Simulation summary

PET-OMat-S (machine-learned potential) run on In2MgS4 (I422), at 4 GPa finished: volume = 21 Å³ per atom [measured: In2MgS4 (Fd-3m) at ambient pressure: volume = 21.80 Å³/atom (diffraction)]
MACE-MPA-0 (machine-learned potential) run on CrTa11 (Cmmm) finished: volume = 18 Å³ per atom